Calculated properties

DFT-r2SCAN gives InGaAl4P6 [P3m1] a theoretical minimum direct band gap of 1.672 eV.
DD-r2SCANH predicts that InAl3Se4 [P6_3mc, no. 186] (at 3 GPa) has a theoretical minimum direct band gap of 2.956 eV.
DFT-PBEsol predicts that CaTiF6 [Fm-3m, no. 225] (+1% strain applied along the [110] axis) has a theoretical minimum direct band gap of 4.880 eV.
DD-r2SCANH predicts that rhombohedral Al4C3 [R-3m] (+1% biaxial strain in the (10-10) plane) has a theoretical minimum direct band gap of 3.118 eV.
DFT-HSE06 predicts that ZnCd4Se5 [I-4, no. 82] has a theoretical minimum direct band gap of 1.602 eV.
When unstrained ScCuO2 (3-layer polytype, R-3m) is measured, the optical gap is 3.88 eV (powder, UV-vis absorption spectra). AK13 gives delafossite ScCuO2 [R-3m] (-3.6% uniaxial strain along [0001], other dimensions held) a theoretical minimum direct band gap of 2.713 eV.
DFT-HSE06 predicts that RbHS [Cmcm, no. 63] has a theoretical minimum direct band gap of 4.154 eV.
HISS+SOC gives K4TeSe [P4/mmm, no. 123] (lattice parameters set to Rb4TeSe values) a theoretical minimum direct band gap of 2.617 eV.
CAM-B3LYP gives AgBiF4 [I4_1/amd, no. 141] (+2.4% (001) biaxial strain, out-of-plane dimension fixed) a theoretical minimum direct band gap of 8.212 eV, an E_strain of 8.701 meV atom⁻¹ and an average in-plane stress (tensile positive) of 3.562 GPa.
DFT-HSE06 predicts that Sr2Mn2OTe2F2 [I4/mmm] (on the lattice of Sr2Mn2OSe2F2) has a theoretical minimum direct band gap of 2.496 eV and a maximum atom-resolved spin moment of 4.186 Bohr magnetons.
evGW@r2SCAN gives InAl3P2As2 [Cmm2, no. 35] a theoretical minimum direct band gap of 2.056 eV.
In experiments on NbNO (P21/c), the band gap is 2.1 eV (film). DFT-HSE06 predicts that baddeleyite-type NbNO [P2_1/c, no. 14] (+0.5% (010) biaxial strain) has a theoretical minimum direct band gap of 3.012 eV, an E_strain of 0.800 meV atom⁻¹ and an average in-plane stress (tensile positive) of 2.414 GPa.
DFT (LDA) gives Pb4GeS4Se [R3m, no. 160] (remark: doubtful: the gap is so narrow that the bands may be crossed or inverted) a theoretical minimum direct band gap of 0.128 eV.
HISS+SOC gives Cu2CdSiSe2Te2 [C2, no. 5] a theoretical minimum direct band gap of 1.698 eV and a hole effective mass (harmonic mean over directions) of 0.258 mₑ.
DFT-r2SCAN predicts that NiPtO3 [R-3, no. 148] has a theoretical minimum direct band gap of 2.129 eV.
DFT-HSE06 gives Cd2Be2S3Se [Amm2] (at 5 GPa) a theoretical minimum direct band gap of 2.666 eV.
DFT-HSE06 gives Sr2AsCl [R-3m, no. 166] (+3% (0001) biaxial strain, out-of-plane dimension fixed) a theoretical minimum direct band gap of 2.018 eV.
DFT-HSE06 gives SrCd2O3 [Immm] a theoretical minimum direct band gap of 1.973 eV.
HSE06+D3 gives CBrN [Pmmn, no. 59] (at 8 GPa) a theoretical minimum direct band gap of 6.085 eV.
DFT-r2SCAN gives In2Al2P3As [R3m] (+2% uniaxial strain along [0001], other dimensions held) a theoretical minimum direct band gap of 1.259 eV.
HSE06+D3(BJ) predicts that ZrPtSSe3 [P3m1, no. 156] (+2.25% (0001) biaxial strain) has a theoretical minimum direct band gap of 0.782 eV, an E_strain of 11.95 meV atom⁻¹ and an average in-plane stress (tensile positive) of 3.828 GPa.
DFT-HSE06 predicts that Al2SiTe [I-42d, no. 122] has a theoretical minimum direct band gap of 1.617 eV.
As measured, unstrained ZrS3 (ZrSe3 type, P21/m) has a smallest direct gap of 2.57 eV (single crystal, E perpendicular to b, optical absorption). r2SCAN+D3(BJ) predicts that ZrS3 [P2_1/m, no. 11] (+3% strain applied along the [010] axis) has a theoretical minimum direct band gap of 1.679 eV.
In the lab, unstrained MgSiO3 (enstatite, Pbca) shows a band gap of 8.8 eV (300 K, normal-incidence specular reflectance). DFT-HSE06 gives MgSiO3 ilmenite (+0.75% strain applied along the [1-100] axis) a theoretical minimum direct band gap of 8.159 eV.
When WSe2 (P63/mmc) is measured, the smallest direct gap is 1.71 eV (2H, 77 K, A exciton transition energy, exciton binding not added). HSE06+D3(BJ) predicts that 2H-WSe2 [P6_3/mmc, no. 194] has a theoretical minimum direct band gap of 1.939 eV.
DFT-r2SCAN gives NaAlAsH [P6_3mc, no. 186] a theoretical minimum direct band gap of 3.139 eV.
optB88-vdW gives CdMgZnSSe2 [Cc, no. 9] (+0.75% strain applied along the [010] axis) a theoretical minimum direct band gap of 1.481 eV.
DFT-HSE06 gives Mg4HgS2Se3 [R3m, no. 160] (shear strain of +1.2% between the [11-20] and [0001] directions) a theoretical minimum direct band gap of 1.690 eV, an E_strain of 0.183 meV atom⁻¹ and a shear stress of 0.192 GPa.
optB86b-vdW gives NaPbCl3 [Pm, no. 6] a theoretical minimum direct band gap of 3.668 eV.
DFT-PBEsol predicts that Ge2HfO4 [P4_2/mbc, no. 135] has a theoretical minimum direct band gap of 1.890 eV.
DFT-r2SCAN gives SrCaI4 [Cmmm, no. 65] a theoretical minimum direct band gap of 3.997 eV.
WC gives Pb3SnO6 [R-3, no. 148] (-1% strain applied along the [11-20] axis) a theoretical minimum direct band gap of 1.456 eV.